DFT results

Ga₂Al₄N₃As₃ (Cm) by HSE06 (remark: doubtful: it includes the strain energy of another functional's geometry) => ΔE_f -0.56 eV per atom
carbon dioxide (CO₂) (Pbcn) by LDA (remark: doubtful) => hole effective mass m_h* harmonically averaged over directions 3.711 m₀
PtMn (P4/mmm) by OFR2 (remark: doubtful: the run may have ended in a false, metastable or unconverged electronic or spin state) => average volume per atom 14.2 A^3/atom [observed: volume = 14.66 Å³/atom (diffraction)]
ZnAl₄P₄S (R3m) by LDA => average electron effective mass 0.34 m₀
C₂₂H₁₆N₂ (P2₁/c), at 1 GPa by vdW-DF => calculated direct gap E_g,dir 2.162 eV
CaB₂S₄ (I4/m) by HSE06 => calculated direct gap E_g,dir 3.833 eV
SrNiPdSi (P6̄m2) by r2SCAN => ΔE_f -0.59 eV per atom
MgCu2O3 (Pmmn) by r2SCAN => density of states N(E) averaged over approximately E_F ± 0.4 eV 0.350 states/eV per atom
FeCo₂PdNi₄ (P4̄m2) by LDA => density of states N(E) averaged over approximately E_F ± 0.2 eV 1.173 states/eV per atom, DOS spin polarization near E_F -65.35 %, max. atomic spin moment m_s 2.561 μ_B
Hf₂AuAl (I4/mmm) by vdW-DF3-opt1 => density of states N(E) averaged over approximately E_F ± 0.2 eV 0.883 states/eV per atom, mean Fermi velocity ⟨v_F⟩ 4.284 10⁵ m/s
Sn₂BiSbTe₅ (P1), P1 order with 67% unlike pairs by r2SCAN => density 6.396 g/cm³, avg. NN distance r_NN 2.980 Å, cell parameter a 7.702 Å, unit-cell edge length b 7.723 Å, c-axis lattice parameter 11.79 Å
Y₅Pb₂O₁₂ (C2/m) by AM05 => density of states N(E) averaged over approximately E_F ± 0.4 eV 0.801 states/eV per atom
Sr₂Pd₃CuBi₄ (P4̄m2), -2.4% uniaxial strain along [100] by MACE-MPA-0 (machine-learned potential) => strain energy per atom 2.071 meV per atom, σ (uniaxial, tension positive) -1.041 GPa
scandium oxyiodide (ScOI) (Pmmn) by r²SCAN+rVV10 => average volume per atom 23.1 A^3/atom
NiCuAl₄ (P3m1), -2% biaxial strain in the (10-10) plane by PET-OMat-S (machine-learned potential) => strain energy per atom 6.464 meV per atom, mean in-plane stress (negative in compression) -3.806 GPa
GeSi₂ (P3̄m1) by GFN1-xTB (tight binding) => average volume per atom 22.7 A^3/atom
IrNiCu9Al (P3m1) by PBEsol => average volume per atom 11.8 A^3/atom
MnFe₅Ga₄ (P4/mmm) by HISS (remark: doubtful: it relaxed to a cell whose proportions differ from the given one's by over 8%) => average volume per atom 14.3 A^3/atom
ordered PbSe₀.₅Te₀.₅, isolated sheet by sX-LDA => calculated direct gap E_g,dir 1.173 eV
AlB₄N₃P₂ (R3m) by r2SCAN => hole effective mass m_h* harmonically averaged over directions 0.376 m₀, median of the energy distribution of optical transitions 7.813 eV
Ni₃Co₄Ga (P4/mmm) by r2SCAN (remark: doubtful: it includes the strain energy of another functional's geometry) => ΔE_f -0.06 eV per atom
HgGaCl₄ (P1̄), +2.4% uniaxial strain along [100] by GW (G₀W₀@r²SCAN) => calculated direct gap E_g,dir 5.379 eV
ordered GdCuAl₀.₅Ga₂.₅ (Amm2) by PBEsol => density 7.733 g/cm³, avg. NN distance r_NN 2.501 Å, cell parameter a 5.821 Å, unit-cell edge length b 5.819 Å, c-axis lattice parameter 10.36 Å, average distance from the Gd site to the atoms in its nearest-neighbour shell 3.241 Å
U2Nb (P6/mmm) by PET-MAD-S 1.6 (machine-learned potential) (remark: without LO-TO splitting) => highest Γ-point phonon frequency 151 cm-1